Q: What does LDA give for orthorhombic KRbCrH5 (Pmmm) (remark: not the ground state; doubtful: it includes the strain energy of another functional's geometry)?
A: The energy relative to the composition-weighted average of Rb2CrH5 and K2CrH5 in their P4/mmm forms is -0.135 meV atom⁻¹.

Q: What does GFN1-xTB (tight binding) give for trigonal MoSi5C6 (P3m1)?
A: The DOS near E_F (about ±0.4 eV) is 0.264 states/eV per atom, the Voigt–Reuss–Hill shear modulus is 109.7 GPa, the Young's modulus (Voigt–Reuss–Hill average) is 272.9 GPa, the elastic modulus C11 is 350.9 GPa, the elastic modulus C12 is 116.8 GPa and the elastic modulus C13 is 78.19 GPa.

Task: estimate the PBEsol result for orthorhombic Ti2TaMo3 (Cmmm) (+2% [100] uniaxial strain).
Answer: calculated band gap 0.00 eV

Task: estimate the PBEsol result for InAl4P4As (R3m).
Answer: total (electronic + ionic) dielectric constant 11.3

Task: estimate the r2SCAN result for orthorhombic YPdZn2Al (Imm2).
Answer: min. optical phonon freq. at Γ (imag. as negative) 93.17 cm⁻¹

Q: What does HSE06 give for tetragonal Ag2HgGeS4 (I-42m) (biaxially strained by -1% in the (001) plane)?
A: The calculated E_g (direct) is 1.317 eV, the ΔE vs. the undeformed cell is 0.889 meV atom⁻¹ and the mean in-plane normal stress in the tension-positive convention is -0.616 GPa.

Q: What does WC give for YFe2Ga2C (P4/mmm) (+3% biaxial strain in the (001) plane)?
A: The DOS near E_F (about ±0.2 eV) is 0.835 states/eV per atom.

Q: What does r2SCAN give for cubic Li3Zn (Fm-3m)?
A: The DOS near E_F (about ±0.2 eV) is 0.429 states/eV per atom, the average Fermi velocity is 7.954 10⁵ m/s, the unscreened plasma energy averaged over polarisation directions is 6.965 eV and the directionally averaged resistivity–mean free path product is 8.991 10⁻¹⁶ Ω m².

Q: What does Tersoff (force field) give for beta-BeO (-1% [110] uniaxial strain) (remark: without LO-TO splitting)?
A: The maximum zone-center phonon frequency (no LO-TO splitting) is 2001 cm⁻¹.
In experiments on unstrained BeO (bromellite, P63mc), the highest zone-centre phonon is 1097 cm⁻¹ (Raman).

Task: estimate the r2SCAN-L result for tetragonal AgAu2InSb2 (P-4m2).
Answer: V/N 24.4 Å³/atom

Task: estimate the optB88-vdW result for rhombohedral Ge3C (R3m) (-1.5% [11-20] uniaxial strain).
Answer: DOS near E_F (about ±0.2 eV) 0.140 states/eV per atom

Task: estimate the HSE06 result for hexagonal MgPbS2 (P63mc).
Answer: calculated band gap 2.28 eV

Task: estimate the PET-OMAD-S (machine-learned potential) result for post-perovskite MgGeO3.
Answer: V/N 9.2 Å³/atom
When MgGeO3 (C2/c) is measured, the volume is 10.88 Å³/atom (293 K, diffraction).

Q: What does DD-PBE0 give for trigonal HfTi3Si2C6 (P3m1) (biaxially strained by +0.75% in the (0001) plane)?
A: The calculated band gap is 1.21 eV.

Q: What does r2SCAN give for tetragonal YCuMnGe2 (I-4m2) (+1.5% [110] uniaxial strain)?
A: The min. optical phonon freq. at Γ (imag. as negative) is 88.03 cm⁻¹.

Task: estimate the LDA result for tetragonal Nb5Fe (P4/mmm) (biaxially strained by -0.8% in the (001) plane).
Answer: V/N 16.0 Å³/atom

Task: estimate the LAK result for tetragonal ZrAuAl2 (P4/mmm).
Answer: DOS near E_F (about ±0.2 eV) 0.377 states/eV per atom and average Fermi velocity 6.547 10⁵ m/s

Task: estimate the LDA+SOC result for trigonal TaO2 (P-3m1).
Answer: min. optical phonon freq. at Γ (imag. as negative) 340.4 cm⁻¹

Q: What does GAM give for cubic ScNiCoIn (F-43m)?
A: The formation energy is -0.27 eV atom⁻¹.

Task: estimate the HSE06 result for rhombohedral Sr2Pd3In (R-3m) (remark: without LO-TO splitting).
Answer: maximum zone-center phonon frequency (no LO-TO splitting) 195 cm⁻¹

Task: estimate the r2SCAN result for monoclinic ZnSiGeO5 (C2/c).
Answer: formation energy -2.12 eV atom⁻¹

Q: What does r2SCAN give for trigonal RbKNaRhH6 (P3m1)?
A: The total (electronic + ionic) dielectric constant is 5.9.

Q: What does HSE06 give for tetragonal ScZrAl (P4/nmm)?
A: The min. optical phonon freq. at Γ (imag. as negative) is 98.46 cm⁻¹.

Task: estimate the r2SCAN result for GdOH (P4/nmm).
Answer: m_e* 0.40 m₀

Task: estimate the r2SCANh result for monoclinic Re2MoS4SeTe (Cm).
Answer: calculated band gap 0.69 eV

Task: estimate the TPSS result for hexagonal Nb2AgC (P63/mmc).
Answer: V/N 15.3 Å³/atom

Task: estimate the LDA result for monoclinic Li2Pb2S3 (C2/m) (remark: doubtful: it relaxed to a cell whose proportions differ from the given one's by over 8%; without LO-TO splitting).
Answer: maximum zone-center phonon frequency (no LO-TO splitting) 436 cm⁻¹

Task: estimate the r2SCAN result for orthorhombic BaSeI (Immm).
Answer: min. optical phonon freq. at Γ (imag. as negative) 40.29 cm⁻¹, average electronic part of the relative permittivity 3.824 and long-wavelength index of refraction (isotropic average) 1.955

Task: estimate the LDA result for rhombohedral VSe2 (R3m) (remark: without LO-TO splitting).
Answer: maximum zone-center phonon frequency (no LO-TO splitting) 334 cm⁻¹

Task: estimate the BEEF-vdW result for L12 TiAl3 (Pm-3m).
Answer: V/N 15.7 Å³/atom

Task: estimate the r2SCAN result for trigonal InGaAlSb3 (P3m1).
Answer: V/N 31.1 Å³/atom

Task: estimate the MACE-MPA-0 (machine-learned potential) result for Ba4Ga4Al3Si (I-42m).
Answer: formation energy -0.35 eV atom⁻¹